1. tetragonal HgCu2SiSe4 in I-4, at 2 GPa: DFT (PBEsol) (remark: doubtful: the gap is so narrow that the bands may be crossed or inverted) calculated minimum direct energy gap 0.123 eV
2. tetragonal PdFeB2 in I-4m2: MACE-MPA-0 (machine-learned potential) ΔEf -0.1 eV per atom
3. tetragonal MoTiSr2O6 in I4/m: DFT (PBEsol) cell parameter a 5.543 Å, length of lattice vector c 7.843 Å, mass density 5.720 g cm⁻³, mean nearest-neighbour distance 2.114 Å, shortest Mo nearest-neighbour distance 1.962 Å, longest Mo–neighbour distance in the first coordination sphere 1.962 Å
4. niccolite (NiAs), -1.6% biaxial strain in the (0001) plane: SevenNet-0 (machine-learned potential) mean atomic volume 14 Å³ per atom; vs expt.: unstrained NiAs (P63/mmc): volume = 14.07 Å³/atom (diffraction)
5. orthorhombic B3N2P in Amm2: PBE+D3(BJ) (remark: doubtful) harmonic average of the effective mass of holes over crystal directions 0.487 m₀
6. tetragonal ZrO2, +2.4% uniaxial strain along [001], other dimensions held: DFT (PBEsol) E_strained − E_unstrained 5.246 meV/atom, stress along the uniaxial loading direction (positive for tension) 6.600 GPa
7. tetragonal Ni in I4/mmm: AM05 electronic density of states near the Fermi level (within about 0.2 eV) 1.450 states/eV per atom, average vF 3.105 10⁵ m/s, DOS spin polarization near EF -70.93 %, maximum spin magnetic moment on a single atom 0.637 Bohr magnetons; vs expt.: Ni (Fm-3m): ordered moment = 0.6 μB (for Ni, reduced to saturation at 0 K)
8. trigonal SnZr2TaSe3S5 in P3m1, on the lattice of TaMo2SnSe3S5: PBE+D3(BJ) electronic density of states near the Fermi level (within about 0.4 eV) 0.499 states/eV per atom
9. orthorhombic Fe3NaSi2 in Imma: DFT (PBE) cell parameter a 7.008 Å, cell parameter along the b axis 9.009 Å, length of lattice vector c 5.347 Å
10. MoSeTe in P63mc, +1% biaxial strain in the (0001) plane: PBE+D3(BJ) (remark: doubtful) static dielectric constant κ 18
11. rhombohedral TaBiCs4Cl12 in R-3m, +1% biaxial strain in the (0001) plane: PW91 harmonic average of the effective mass of holes over crystal directions 3.572 m₀
12. orthorhombic GaIn3Sb2P2 in Cmm2, at 4 GPa: DFT (PBE) mean atomic volume 28 Å³ per atom
13. trigonal WTaC in P3m1: PET-OMat-S (machine-learned potential) lowest zone-center optical phonon frequency (negative if imaginary) 117.5 cm^-1
14. tetragonal Ti4CAs in I-4m2: DFT (PBEsol) mean atomic volume 16 Å³ per atom
15. wurtzite SiGe in P63mc, -3.6% uniaxial strain along [0001], other dimensions held: DFT (r2SCAN) (remark: without LO-TO splitting) maximum zone-center phonon frequency (no LO-TO splitting) 435 cm^-1; vs expt.: Si0.5Ge0.5 (diamond-type random alloy, Fd-3m): highest zone-centre phonon = 490 cm⁻¹ (film, 300 K, Raman scattering)
16. Cr3InO4Cl4, ultrathin sheet, -1.5% biaxial strain in its plane: DFT (PBEsol) (remark: doubtful) ionisation energy 5.3 eV
17. cubic Ni3Mn in Pm-3m: optB88-vdW electronic density of states near the Fermi level (within about 0.2 eV) 1.062 states/eV per atom, average vF 2.545 10⁵ m/s, DOS spin polarization near EF 7.18 %, maximum spin magnetic moment on a single atom 3.212 Bohr magnetons; vs expt.: ordered moment = 3.18 μB (Cu3Au type, ordered, for Mn, 298 K, neutron diffraction)
18. tetragonal NiPtGeSi in P4mm, +3% biaxial strain in the (010) plane: DFT (PBE) electronic density of states near the Fermi level (within about 0.2 eV) 0.311 states/eV per atom, E_strained − E_unstrained 10.30 meV/atom, average in-plane normal stress (+ tensile, − compressive) 3.717 GPa
19. orthorhombic NiPdGe2 in Pmc2_1: PET-MAD-S 1.6 (machine-learned potential) mean atomic volume 15 Å³ per atom
20. monoclinic VLi7As4 in C2/c: DFT (PBEsol) shortest Li nearest-neighbour distance 2.532 Å, longest Li–neighbour distance in the first coordination sphere 3.084 Å
21. tetragonal MoW3O12 in I4mm, -2.4% uniaxial strain along [110], other dimensions held: DFT (r2SCAN) (remark: doubtful) electron band mass 0.27 m₀
22. orthorhombic TiBaO3, +1.5% biaxial strain in the (001) plane: rigid-ion Morse (force field) (remark: doubtful) mean atomic volume 13 Å³ per atom; vs expt.: unstrained TiBaO3 (Amm2): volume = 12.87 Å³/atom (diffraction)
23. rhombohedral Be3Hg2S2Se3 in R3m: PET-OMat-S (machine-learned potential) G_VRH 29.45 GPa, Young's modulus (Voigt–Reuss–Hill average) 75.69 GPa, Poisson's ratio (Voigt–Reuss–Hill average) 0.285, polycrystalline longitudinal sound velocity 4.105 km s⁻¹, shear sound speed (polycrystalline) 2.250 km s⁻¹, θD^el 271.5 K
24. orthorhombic Ni2GeSi in Pmc2_1, +3% biaxial strain in the (010) plane, other dimensions held: MACE-MPA-0 (machine-learned potential) E_strained − E_unstrained 22.77 meV/atom, average in-plane normal stress (+ tensile, − compressive) 8.726 GPa